Computed values

compound & symmetry & functional & result & lab value \\
\hline
Co$_{2}$CsO$_{4}$ & I4/mmm, #139 & r2SCAN+U & total magnetic moment per atom 0.00 μB/atom & - \\
EuLaO$_{2}$I$_{2}$ & Pmma, #51 & r2SCAN & maximum local magnetic moment 6.04 μB; spin polarization ratio at the Fermi energy (absolute value) 87 % & - \\
K3BAs2 & Immm & r2SCAN & modulus of rigidity (G) 6 GPa; Young's modulus of elasticity 17 GPa & - \\
NiOsO$_{4}$H & Pc, #7 & r2SCAN+U & formation enthalpy -1.19 eV atom⁻¹ & - \\
KCuSe & P63/mmc & HSE06 & total magnetic moment per atom 0.00 μB/atom & - \\
Cr(OH)Br$_{2}$·H$_{2}$O & Cm, #8 & r2SCAN+U+rVV10 & crystal density 3.69 g/cm^3; decomposition energy ΔE$_{d}$ (compound minus competing phases) 47 meV atom⁻¹ & - \\
O3-potassium chromite & - & HSE06 & theoretical bandgap energy 4.81 eV & - \\
CuPbBS$_{3}$ & C2/m, #12 & r2SCAN & total magnetic moment per atom 0.00 μB/atom & - \\
Re$_{2}$Ti$_{2}$SrBa$_{3}$O$_{12}$ & P4/mmm, #123 & r2SCAN & total magnetic moment per atom 0.00 μB/atom & - \\
BaGeF$_{6}$ (barium hexafluorogermanate) & R$\bar{3}$m, #166 & PBE & mean atomic volume 14.6 Å³/atom & volume = 13.63 Å³/atom (diffraction) \\
IrCaSi$_{3}$ & I4mm, #107 & PBE & crystal density 5.97 g/cm^3; decomposition energy ΔE$_{d}$ (compound minus competing phases) -14 meV atom⁻¹; E$_{coh}$ 5.21 eV atom⁻¹; DOS at the Fermi level 0.38 per eV per atom & - \\
ReMnSr$_{2}$O$_{6}$ & I4/mmm, #139 & r2SCAN & maximum local magnetic moment 3.17 μB; μ$_{0M}$ 0.21 T; spin polarization ratio at the Fermi energy (absolute value) 77 %; magnetic energy difference ΔE = E$_{other}$ − E$_{FM}$ (lowest-energy other order) 54 meV per magnetic atom & ReMnSr2O6 (double perovskite, P21/c): saturation moment per atom = 0.28 μB (4.2 K, at 5 T) \\
B$_{9}$O & C2/m, #12 & r2SCAN & crystal density 2.57 g/cm^3; decomposition energy ΔE$_{d}$ (compound minus competing phases) 14 meV atom⁻¹; E$_{coh}$ 6.34 eV atom⁻¹ & - \\
RhNiCr & Amm2, #38 & r2SCAN & maximum local magnetic moment 2.68 μB; μ$_{0M}$ 0.00 T; spin polarization ratio at the Fermi energy (absolute value) 0.0 %; magnetic energy difference ΔE = E$_{other}$ − E$_{FM}$ (lowest-energy other order) -116 meV per magnetic atom & - \\
As$_{3}$O$_{4}$F & P1, #1 & HSE06 & theoretical E$_{g}$^dir 4.80 eV & - \\
CaSiB$_{2}$O$_{6}$ & P1, #1 & the learned potential PET-MAD, at its own relaxed structure and not DFT's & volume of the structure optimised with an ML potential alone 9.88 Å³/atom; formation energy (MLIP relaxation, no DFT) -2.891 eV atom⁻¹; energy above hull after MLIP-only relaxation 85 meV atom⁻¹ & - \\